DFT results

Within rev-vdW-DF2, the zinc chromium sulfide Zn2CrS4 (I-42m) is found to have a hole mass (harmonic mean over directions) of 1.328 m_e and a largest spin moment on one atom of 1.912 μB.

Within AM05, Al2GeSe (I-42d) (at 4 GPa) is found to have a volume of 22.3 Å³/atom.

intermetallic HfCo2Ni2Ga3 (P-4m2) was studied in DFT-r2SCAN, where its lattice constant a equals 4.147 Å, its lattice constant c equals 5.880 Å, its density equals 10.23 g/cm³ and its mean distance to the nearest neighbour equals 2.509 Å.

Ba2TiO2S2 (P21/m) was studied in DFT-PBEsol, where its mean electron mass equals 1.76 m_e.

intermetallic FePd4Ni4 (C2/m) (biaxially strained by -1% in the (100) plane) was studied in DFT-r2SCAN, where its density of states within about 0.2 eV of the Fermi level equals 0.880 states/eV per atom, its spin polarisation near the Fermi level equals -74.47 %, its largest spin moment on one atom equals 3.442 μB, its energy relative to the unstrained cell equals 2.668 meV/atom and its mean in-plane stress, positive in tension equals -3.408 GPa.

Within DFT-r2SCAN, TlCuO2 (P63/mmc) (+1.5% biaxial strain in the (0001) plane) is found to have a volume of 15.6 Å³/atom.

TiMo3SSe7 (Cm) (at a pressure of 2 GPa) was studied in r²SCAN+D3(BJ), where its volume equals 19.6 Å³/atom.

Within HSE12, wurtz-stannite Cu2CdSiS4 (at a pressure of 5 GPa) is found to have a calculated smallest direct gap of 2.983 eV and a median energy of the optical transitions of 7.495 eV. As measured, Cu2CdSiS4 (Pmn21) at ambient pressure has an optical gap of 2.52 eV (at an unstated temperature, by diffuse reflectance spectroscopy).

Zn4SSeTe2 (P-4m2) was studied in DFT-PBEsol, where its volume equals 24.3 Å³/atom.

intermetallic Mn3Fe3Co2Ni2 (P4mm) (-2.25% equibiaxial strain in (001), other strain components zero) was studied in DFT-PBEsol (remark: doubtful), where its net moment equals 0.65 μB/atom.

Ti2VS2Se4 (P3m1) was studied in r²SCAN+D3(BJ), where its density of states within about 0.2 eV of the Fermi level equals 0.129 states/eV per atom, its spin polarisation near the Fermi level equals 49.36 % and its largest spin moment on one atom equals 1.198 μB.

Within DFT-PBEsol, HfMn4Zn (F-43m) is found to have a density of states within about 0.2 eV of the Fermi level of 1.164 states/eV per atom.

ScGe2SbTe5 (P3m1) (biaxially strained by +1% in the (0001) plane) was studied in DFT-HSE06, where its calculated band gap equals 0.64 eV.

Within DFT (LDA), C6H8N2O3 (C2/c) (at 6 GPa) is found to have a calculated band gap of 2.80 eV.

MgMn3SeSTe2 (Cm) was studied in GW (G0W0@r²SCAN), where its calculated band gap equals 1.96 eV.

Within vdW-DF, intermetallic Sc3HfAg4 (P4/mmm) is found to have a calculated band gap of 0.00 eV.

A sheet of MgCl2 was studied in GLLB-SC, where its hole mass (harmonic mean over directions) equals 1.117 m_e.

the calcium gallium telluride CaGa2Te4 (Cccm) was studied in HSE06@PBE, where its calculated smallest direct gap equals 1.170 eV.

Within MACE-MPA-0 (machine-learned potential), Sc5Rh4Pd (P4/mmm) is found to have an elastic constant C44 of 50.39 GPa, a Poisson's ratio (Hill average) of 0.326, a longitudinal speed of sound in a polycrystal of 5.177 km/s, a transverse speed of sound in a polycrystal of 2.631 km/s and an elastic Debye temperature of 341.0 K.

PbH3F (Pnma) was studied in HSE06+D3, where its volume equals 16.4 Å³/atom.

Hf3NbC3N (Amm2) (fixed Hf3ZrC3N cell) was studied in BEEF-vdW, where its density of states within about 0.2 eV of the Fermi level equals 0.291 states/eV per atom.

Rb2PdH6 (Fm-3m) (+1% biaxial strain in the (001) plane) was studied in vdW-DF-C09 (remark: doubtful), where its mean electron mass equals 0.87 m_e.

intermetallic Ta2Ni2Au (P4/mbm) was studied in EAM (force field), where its elastic constant C44 equals 97.61 GPa, its Poisson's ratio (Hill average) equals 0.355, its longitudinal speed of sound in a polycrystal equals 4.537 km/s, its transverse speed of sound in a polycrystal equals 2.149 km/s and its elastic Debye temperature equals 292.1 K.

Within r²SCAN+D3(BJ), SiI3At (Pmn21) is found to have a mean electron mass of 1.41 m_e.